DFT results

We ran DFT-PBE on the (010) surface of Hf2ZrMoC4 (C2/m) (6.5 Å film) and found that its avg. NN distance rNN is 2.113 angstrom, its distance between the top and bottom atomic planes of the slab is 4.846 angstrom and its minimum distance between any two atoms is 2.027 angstrom.

We ran DFT-PBEsol on the (1 1 0) face of rutile (TiO2) (film thickness 16.2 Å) and found that its ionization potential is 7.34 eV. As measured, it has an ionisation energy of 7.67 eV (single crystal, (110) face, UPS work function plus XPS valence-band edge).